Calculated properties

[r2SCAN] cubic Al2Pd (space group Fm-3m), -1% biaxial strain parallel to (110): density of electronic states g(E) within roughly 0.2 eV on either side of the Fermi level = 0.366 states/eV per atom, mean carrier speed at the Fermi energy = 11.07 10⁵ m/s, E(ε) − E(0) = 1.518 meV per atom, avg. in-plane stress (+ = tension) = -1.687 GPa
[PBEsol] tetragonal AuAlMn2 (space group P4/mmm), constrained to the Mn2AlZn lattice: density of electronic states g(E) within roughly 0.2 eV on either side of the Fermi level = 1.173 states/eV per atom, mean carrier speed at the Fermi energy = 1.875 10⁵ m/s, spin polarisation near the Fermi level = -61.52 %, maximum spin magnetic moment on a single atom = 2.456 μB, element-resolved orbital moment for the most magnetic element = 0.044 μB
[HSE03] monoclinic SnNi6Sr2 (space group C2/m), ε_[100] = -0.5%, uniaxial: density of electronic states g(E) within roughly 0.2 eV on either side of the Fermi level = 0.346 states/eV per atom, E(ε) − E(0) = 0.013 meV per atom, uniaxial normal stress (compression negative) = -0.224 GPa
[rMS-RPBEl] orthorhombic Ni7Co3 (space group Amm2), under uniaxial strain of +2% in the [100] direction, other dimensions fixed: density of electronic states g(E) within roughly 0.2 eV on either side of the Fermi level = 0.896 states/eV per atom, spin polarisation near the Fermi level = -66.46 %, maximum spin magnetic moment on a single atom = 1.890 μB
[r2SCAN] tetragonal CdSnPbSe3 (space group I4mm), constrained to the PbSnZnSe3 lattice: density of electronic states g(E) within roughly 0.2 eV on either side of the Fermi level = 0.051 states/eV per atom
[r2SCAN] tetragonal Ag2Pd5Sb (space group I4/mmm): density of electronic states g(E) within roughly 0.2 eV on either side of the Fermi level = 0.419 states/eV per atom
[HISS] cubic Pt7Co (space group Fm-3m), -1% biaxial strain parallel to (001) (remark: doubtful): density of electronic states g(E) within roughly 0.2 eV on either side of the Fermi level = 0.424 states/eV per atom, E(ε) − E(0) = 3.210 meV per atom, avg. in-plane stress (+ = tension) = -3.504 GPa
[PBEsol] orthorhombic SnHgAu2S2Te2 (space group Fmm2), constrained to the Ag2HgSnS2Te2 lattice: density of electronic states g(E) within roughly 0.2 eV on either side of the Fermi level = 0.186 states/eV per atom
[v2-sregTM] tetragonal InZn2Y2 (space group P4/mbm) (remark: doubtful): density of electronic states g(E) within roughly 0.2 eV on either side of the Fermi level = 0.830 states/eV per atom
[r2SCAN+rVV10] tetragonal ZnIr4Ca2Ge3 (space group P-4m2): density of electronic states g(E) within roughly 0.2 eV on either side of the Fermi level = 0.329 states/eV per atom
[LDA] trigonal SnMoO2 (space group P3m1): density of electronic states g(E) within roughly 0.2 eV on either side of the Fermi level = 0.418 states/eV per atom, mean carrier speed at the Fermi energy = 5.937 10⁵ m/s
[LAK] hexagonal tungsten mononitride (space group P-6m2): density of electronic states g(E) within roughly 0.2 eV on either side of the Fermi level = 0.493 states/eV per atom, mean carrier speed at the Fermi energy = 7.315 10⁵ m/s
[TASK] manganese aluminum boride MAB phase (space group Cmmm), +1.2% biaxial strain parallel to (001): density of electronic states g(E) within roughly 0.2 eV on either side of the Fermi level = 0.495 states/eV per atom, spin polarisation near the Fermi level = -52.34 %, maximum spin magnetic moment on a single atom = 2.650 μB [experimental value: unstrained Mn2AlB2 (Cmmm): ordered moment = 0.71 μB (for Mn, 1.6 K, neutron powder diffraction)]
[r2SCAN+D3(BJ)] tetragonal IrBa2O4 (space group I4/mmm) (remark: doubtful: the cells may be in different spin or electronic states, so their differences needn't come from the stated change): density of electronic states g(E) within roughly 0.2 eV on either side of the Fermi level = 0.496 states/eV per atom
[PBEsol] rhombohedral Pt2PdSi4 (space group R-3m), (0001)-plane biaxial strain: -2.4%, cell clamped out of plane: density of electronic states g(E) within roughly 0.2 eV on either side of the Fermi level = 0.322 states/eV per atom, E(ε) − E(0) = 23.20 meV per atom, avg. in-plane stress (+ = tension) = -10.36 GPa
[PBEsol] tetragonal Ga5N2AsSb2 (space group I-4m2): density of electronic states g(E) within roughly 0.2 eV on either side of the Fermi level = 0.159 states/eV per atom
[HSE12] orthorhombic Ag4Pd3Sr2 (space group Fmmm): density of electronic states g(E) within roughly 0.2 eV on either side of the Fermi level = 0.208 states/eV per atom
[MS-PBEl] tetragonal Pd2Pt5Nb (space group I4/mmm): density of electronic states g(E) within roughly 0.2 eV on either side of the Fermi level = 0.953 states/eV per atom
[r2SCAN] hexagonal Sn2InPd3 (space group P-6m2): density of electronic states g(E) within roughly 0.2 eV on either side of the Fermi level = 0.452 states/eV per atom
[PBEsol] cubic Ni6BBi2 (space group Fm-3m): density of electronic states g(E) within roughly 0.2 eV on either side of the Fermi level = 0.889 states/eV per atom
[BEEF-vdW] tetragonal AgSc2CSn (space group P4/mmm): density of electronic states g(E) within roughly 0.2 eV on either side of the Fermi level = 0.410 states/eV per atom, GH = 53.11 GPa, Hill Young's modulus EH = 133.3 GPa, elastic stiffness c11 = 192.2 GPa, elastic stiffness c12 = 46.49 GPa, elastic stiffness c13 = 49.25 GPa
[PBEsol] tetragonal Fe2CaC2 (space group I4/mmm), P = 2 GPa: density of electronic states g(E) within roughly 0.2 eV on either side of the Fermi level = 0.554 states/eV per atom
[r2SCAN] tetragonal ZnGaRu4Sc2 (space group P4/mmm): density of electronic states g(E) within roughly 0.2 eV on either side of the Fermi level = 1.052 states/eV per atom
[HSE06] Mn7Ni3 (space group C2/m) (remark: not the ground state): density of electronic states g(E) within roughly 0.2 eV on either side of the Fermi level = 0.326 states/eV per atom, spin polarisation near the Fermi level = -24.18 %, maximum spin magnetic moment on a single atom = 3.684 μB